Computed values

| crystal | symmetry | system | theory | calculated band gap [eV] | experiment |
|---|---|---|---|---|---|
| MgSn2Cd2S5 | Imm2 | +0.8% biaxial strain in the (010) plane | DFT (PBEsol) | 0.00 | - |
| NaSi2N3 | Cmc21 | +1.12% shear strain between [100] and [001] | HSE06@PBE | 5.72 | - |
| rhombohedral ordered Ga$_{0.6}$Al$_{0.4}$Sb | R3m, rhombohedral | pressurized to 6 GPa | DFT (PBE) | 0.61 | Ga0.6Al0.4Sb (alloy, F-43m): band gap = 1.16 eV (300 K, cast ingot, p-type 8.6e17 to 2.8e18 cm-3, optical) |
| rhombohedral LaYLuScO$_6$ | R3, rhombohedral | - | hybrid DFT (HSE06) | 5.56 | - |
| rhombohedral CuAlAsCl | R3m, rhombohedral | -1.2% (0001) biaxial strain | HSE03 | 1.99 | - |
| monoclinic ordered Sn$_{0.125}$Si$_{0.875}$C | Pm, monoclinic | +6.75% shear deformation between [010] and [001] | HSE06@PBE | 2.24 | - |
| hexagonal LiMg | P$\bar{6}$m2, hexagonal | +1.5% biaxial strain parallel to (10$\bar{1}$0), zero out-of-plane strain | DFT (PBEsol) | 0.00 | - |
| MgCdNF | P3m1 | at 6 GPa | hybrid DFT (HSE06) | 0.23 | - |
| cubic Zn$_4$WO$_7$ | F$\bar{4}$3m, cubic | - | DFT (LDA) | 2.63 | - |
| villiaumite (sodium fluoride) | - | - | DFT (LDA) | 6.40 | band gap = 11.5 eV (approximate value) |
| HfZrTi2Se8 | Pmm2 | +2% biaxial strain in the (001) plane | DFT (PBE) | 0.00 | - |
| β-Ge3N4 | P63/m | started as P63 | HSE06@PBE | 3.61 | - |
| 2H-copper indium oxide | P6$_3$/mmc, hexagonal | -3% (0001) biaxial strain | r²SCAN+rVV10 | 0.68 | - |
| tetragonal Sc$_2$YN$_3$ | I4/mmm, tetragonal | - | DFT (PBE) | 0.00 | - |
| orthorhombic ordered Sn$_{0.75}$Ge$_{0.25}$O$_2$ | Pmmm, orthorhombic | - | PBE0@PBE | 3.30 | - |
| YBi2O4Cl | P4/mmm | - | DFT (LDA) | 1.28 | band gap = 2.5 eV (powder, diffuse reflectance) |